{"formula": "SrRuCdH6", "sg": "Cm", "xc": "HSE06", "calculated direct band gap [eV]": 3.569}
{"formula": "LiTlS2", "sg": "P-4m2", "xc": "HSE06", "calculated direct band gap [eV]": 1.821}
{"formula": "ScNiAs", "sg": "F-43m", "xc": "HSE06", "calculated direct band gap [eV]": 1.639}
{"formula": "ZrGeC2", "sg": "P3m1", "case": "with the lattice vectors of ZrSiC2", "xc": "HSE06", "calculated direct band gap [eV]": 1.794}
{"formula": "YSc2AlN4", "sg": "R3m", "xc": "HSE06", "calculated direct band gap [eV]": 2.456}
{"formula": "anatase TiO2", "sg": "I4_1/amd", "xc": "HSEsol", "calculated direct band gap [eV]": 3.818, "lab value": "smallest direct gap 3.5 eV (anatase)"}
{"formula": "SrSn3S4", "sg": "R-3m", "xc": "LAK", "calculated direct band gap [eV]": 0.879}
{"formula": "Sr3PtO4", "sg": "I4/mmm", "xc": "SCAN", "calculated direct band gap [eV]": 2.832}
{"formula": "InAl2PAs2", "sg": "I-4m2", "case": "with the lattice vectors of GaAl2PAs2", "xc": "PBEsol", "calculated direct band gap [eV]": 1.274}
{"formula": "Rb2LiRhBr6", "sg": "P-3m1", "case": "under uniaxial strain of +3% in the [11-20] direction, other dimensions fixed", "xc": "HSE06", "calculated direct band gap [eV]": 2.861}
{"formula": "ordered Hf0.5Zr0.5Se2", "sg": "C2/m", "xc": "HISS", "calculated direct band gap [eV]": 1.361}
{"formula": "Cd5MgS4Se2", "sg": "Pmm2", "xc": "RS-DDH", "calculated direct band gap [eV]": 2.425}
{"formula": "Sr2Zn2OSe2F2", "sg": "I4/mmm", "xc": "PBEsol", "calculated direct band gap [eV]": 2.128}
{"formula": "zinc-blende ZnS", "sg": "F-43m", "case": "+1% uniaxial strain along [110]", "xc": "HSE06", "calculated direct band gap [eV]": 3.350, "lab value": "unstrained ZnS (F-43m): band gap 3.7 eV (295 K, optical transmission)"}
{"formula": "ZrPtSi", "sg": "F-43m", "xc": "LDA", "calculated direct band gap [eV]": 1.832}
{"formula": "HP1-SiS2", "sg": "P2_1/c", "case": "4 GPa", "xc": "r2SCAN50", "calculated direct band gap [eV]": 6.183}